Compound	Symmetry	System	Method	Result	experiment
monoclinic Mg3SeTe2	Cc	(010) surface plane, film 6.7 angstroms in thickness	HSEsol	calculated smallest direct gap 3.089 eV	-
AuPS2	Pm	sheet, 2 layers	rev-vdW-DF2	calculated smallest direct gap 0.731 eV	-
monoclinic Cd2HgZn2S5	Cm	(010) surface plane, film 6.0 angstroms in thickness	HSE06	calculated smallest direct gap 2.669 eV	-
trigonal Ba2MgF6	P-3m1	-	GW (G0W0@PBEsol)	calculated smallest direct gap 10.70 eV	-
monoclinic MgCdZn3Te5	Cm	(010) surface plane, film 4.4 angstroms in thickness	HISS+SOC	calculated smallest direct gap 3.362 eV	-
tetragonal Pb4SnSeTe4	I4mm	-	r2SCAN	calculated smallest direct gap 0.505 eV	-
tetragonal ordered Mg0.5Zn0.5O	P-4m2	-	HISS	calculated smallest direct gap 4.362 eV	Mg0.5Zn0.5O (alloy, P63mc): band gap = 4.5 eV (film)
monoclinic Cu2ZnSiSSe3	Cm	-	TM	calculated smallest direct gap 0.769 eV	-
trigonal BaMgAsH	P3m1	(11-20) surface plane, film 4.5 angstroms in thickness	TASK	calculated smallest direct gap 2.885 eV	-
half-Heusler TiNiGe	F-43m	-	GW (G0W0@r²SCAN)	calculated smallest direct gap 1.938 eV	-
orthorhombic LiBi3O4At2	Amm2	-	HISS	calculated smallest direct gap 2.689 eV; hole mass (harmonic mean over directions) 0.515 m_e	-
monoclinic HfSnO4	P2/c	-	LDA	calculated smallest direct gap 3.472 eV	-